With DFT-PBEsol, we obtain for tetragonal Rb2MnCl4 (No. 139) a volume per atom of 28.4 Å3/atom. Measurements on it find a volume of 29.40 Å³/atom (diffraction).
Calculations on 87R-SiC (No. 160) with r²SCANh yield a volume per atom of 10.3 Å3/atom. When it is measured, the volume is 10.36 Å³/atom (diffraction).
Calculations on La2NiCuSi4 (Amm2) (+2.4% biaxial strain in the (001) plane) with DFT-r2SCAN yield a unit-cell edge length a of 4.200 angstrom, a lattice parameter b of 4.352 angstrom, a unit-cell edge length c of 16.50 angstrom, a crystallographic density D_x of 5.644 g/cm^3, an average nearest-neighbor distance ⟨d_NN⟩ of 2.558 angstrom and a shortest bond length from Cu to its first coordination sphere of 2.369 angstrom.
With DFT-HSE06, we obtain for Mn3Ir4Ga (Pmmm) (-1.6% biaxial strain in the (001) plane) a calculated electronic band gap of 0.00 eV.
With DFT-PBEsol, we obtain for orthorhombic Hf2Zr2CrN5 (No. 71) (ferromagnetic order) a mean density of states in a window of roughly ±0.4 eV centred on E_F of 0.342 states/eV per atom, a spin polarization near E_F of 2.21 %, a largest on-site spin moment of 2.443 μB, a polycrystalline shear modulus in the Voigt-Reuss-Hill approximation of 156.9 GPa, a Young's modulus (Voigt–Reuss–Hill average) of 392.7 GPa and a VRH Poisson's ratio of 0.252.
With PET-OMat-S (machine-learned potential), we obtain for tetragonal Ta5Mn4Ir (No. 123) (uniaxially strained by +2.4% along [110], zero transverse strain) an E_strained − E_unstrained of 8.241 meV/atom and a uniaxial stress σ (positive in tension) of 7.313 GPa.
With DSH, we obtain for triclinic C7H3ClN2O2 (No. 2) (under 6 GPa) a calculated electronic band gap of 4.41 eV.
Calculations on orthorhombic In3GaAl2As6 (No. 21) with SevenNet-l3i5 (machine-learned potential) (remark: without LO-TO splitting) yield a maximum zone-center phonon frequency (no LO-TO splitting) of 324 1/cm.
Calculations on triclinic C5H4N2O3Te2 (No. 2) with r²SCAN+D3(BJ) yield a volume per atom of 13.7 Å3/atom.
With r²SCAN-L, we obtain for rhombohedral InAl4P4Sb (No. 160) (ε_biax = +2% in the (0001) plane) a calculated electronic band gap of 0.79 eV.
Calculations on rhombohedral Pt4GeS4Se (No. 160) with DFT (LDA) yield a mean density of states in a window of roughly ±0.2 eV centred on E_F of 0.501 states/eV per atom.
Calculations on tetragonal K2HgSiTe4 (No. 121) with PET-MAD-S 1.6 (machine-learned potential) yield a volume per atom of 33.4 Å3/atom.
With r²SCAN+D3(BJ), we obtain for C9H3F2NO2S (C2/c) a calculated smallest valence-to-conduction band gap at the same k-point of 2.955 eV.
Calculations on trigonal PtSSe (No. 156) (under 6 GPa) with optB88-vdW yield a mean density of states in a window of roughly ±0.4 eV centred on E_F of 0.246 states/eV per atom.
Calculations on monoclinic Y3Ru2Zn4 (No. 12) (ε_biax = +2% in the (001) plane) with optB88-vdW yield a mean density of states in a window of roughly ±0.2 eV centred on E_F of 0.622 states/eV per atom.
Calculations on monoclinic BaCaY2O8 (No. 8) with DFT-r2SCAN yield an E_f of -2.53 eV per atom.